DFT results

The (001) surface of AgP2 (P21/c) (14.5 Å film) was studied in r2SCAN+D4, where its IP equals 5.29 eV.
Within vdW-DF-cx, P substituting for As in a sheet of WAsBr (under +2% of biaxial strain in its plane, 1 in 12) (remark: doubtful) is found to have an IP of 6.05 eV.
The (11-20) surface of In3PSb2 (P3m1) (6.8 Å film) was studied in PBE+D3, where its IP equals 4.78 eV.
Within PBE+D3(BJ), a free-standing 2D crystal of Bi$_{4}$SSe$_{5}$ (C2/m, #12) (1 layer) is found to have an IP of 5.92 eV.
The (001) facet of cotunnite-type BaBr$_{2}$ (19.7 Å film) was studied in r2SCAN meta-GGA, where its IP equals 6.52 eV.
Within HSE06 hybrid DFT, the (11$\bar{2}$0) facet of Cd$_{2}$ZnTe$_{3}$ (P3m1, #156) (9.0 Å film) is found to have an IP of 5.76 eV.
The (10$\bar{1}$0) facet of Pb$_{6}$S$_{5}$Se (P$\bar{3}$m1, #164) (3.6 Å film) was studied in HSE06@PBE, where its IP equals 4.95 eV.
Within RPBE+D3(BJ), a free-standing 2D crystal of Sb$_{2}$Se$_{3}$ (Pnma, #62) (2 layers) is found to have an IP of 5.04 eV. Experimentally, Sb2Se3 (orthorhombic, Pbnm setting, Pnma) has an ionisation energy of 5.13 eV ((100) face, XPS valence band edge and secondary electron cut-off).
Within revPBE, the (110) facet of cubic GaSb (8.8 Å film) is found to have an IP of 4.49 eV. When it is measured, the ionisation energy is 4.91 eV ((110) face).
The (100) facet of TaNO (C2/m, #12) (12.4 Å film) was studied in rSCAN, where its IP equals 7.22 eV.
Within GGA-PBE, the (110) surface of zinc-blende GaAs (F-43m) (10.0 Å film) is found to have an IP of 4.83 eV. In experiments on it, the ionisation energy is 5.5 eV (zinc blende, single crystal, (110) face, cleaved in UHV).
The (010) facet of Ge$_{2}$ScSbTe$_{5}$ (Cm, #8) (5.9 Å film) was studied in r2SCAN meta-GGA, where its IP equals 4.71 eV.
The (001) facet of scheelite-type YAsO$_{4}$ (I4$_{1}$/a, #88) (11.1 Å film) was studied in vdW-DF, where its IP equals 7.24 eV.
Within GGA-PBE, the (11$\bar{2}$0) facet of ZnHgTe$_{2}$ (R3m, #160) (4.5 Å film) is found to have an IP of 5.27 eV.
A free-standing 2D crystal of Ga$_{2}$SeS was studied in DFT-LDA (remark: doubtful), where its IP equals 5.94 eV.
The (100) facet of Ge$_{4}$Si (C2/m, #12) (5.8 Å film, hydrogen-capped) was studied in GGA-PBE, where its IP equals 4.97 eV.
A sheet of PbBr2 (Cmce) (2 layers) was studied in DFT-LDA, where its IP equals 7.10 eV.
A free-standing 2D crystal of ε-GaSe (2 layers) was studied in PBE+D3(BJ), where its IP equals 5.46 eV. As measured, GaSe (P-6m2) has an ionisation energy of 5.4 eV (ultraviolet photoemission in ultrahigh vacuum).
Within PBE+D3(BJ), a free-standing 2D crystal of BiSbSTe$_{2}$ (C2/m, #12) (2 layers) is found to have an IP of 4.91 eV.
Within GGA-PBEsol, the (0001) facet of ilmenite CdSnO$_{3}$ (20.0 Å film) is found to have an IP of 6.41 eV.
The (0001) surface of ilmenite-type LiNbO3 (R-3) (9.5 Å film) was studied in GGA-PBE, where its IP equals 6.95 eV.
Within GGA-PBEsol, the (001) surface of CdSe2O5 (C2/c) (13.1 Å film) is found to have an IP of 6.64 eV.
The (11$\bar{2}$0) facet of ZnGeN$_{2}$ (P3m1, #156) (7.9 Å film) was studied in GGA-PBEsol, where its IP equals 5.21 eV.
Within GGA-PBEsol, the (11$\bar{2}$0) facet of Hg$_{2}$AsI (R3m, #160) (6.8 Å film) is found to have an IP of 5.53 eV.